First-principles data

tetragonal Ba2LaNbO6 (space group I4/m), -1.6% axial strain in the [100] direction; r2SCAN+rVV10; average volume per atom 16 Å³/atom [observed: unstrained Ba2LaNbO6 (C2/m): volume 16.10 Å³/atom (diffraction)]
Cs2CaCdBr6 (space group Fm-3m); PET-MAD-S 1.6 (machine-learned potential); average volume per atom 36 Å³/atom
CoSb2-type iridium pernitride; PET-OMat-S (machine-learned potential); average volume per atom 9 Å³/atom
orthorhombic K3CuO2 (space group Ibam); r2SCAN; average volume per atom 20 Å³/atom
K5CuO2Te (space group P4/mmm); r2SCAN; average volume per atom 29 Å³/atom
tetragonal NiAuTe (space group P4/nmm); PBEsol; average volume per atom 18 Å³/atom
rhombohedral Ba2CaV2O8 (space group R-3m); PBEsol; average volume per atom 15 Å³/atom
orthorhombic InAl3P3Sb (space group Amm2); PET-OMat-S (machine-learned potential); average volume per atom 24 Å³/atom
monoclinic NaO (sodium peroxide) (space group C2/m); PBEsol; average volume per atom 14 Å³/atom [observed: NaO (P-62m): volume 12.40 Å³/atom (diffraction)]
LiAgZnIn (space group F-43m); PBEsol; average volume per atom 17 Å³/atom
CaScCu2Pb2 (space group P-3m1); HISS; average volume per atom 22 Å³/atom
monoclinic Sb2Se2BrCl (space group Cm); r2SCAN+D3(BJ)-ATM; average volume per atom 29 Å³/atom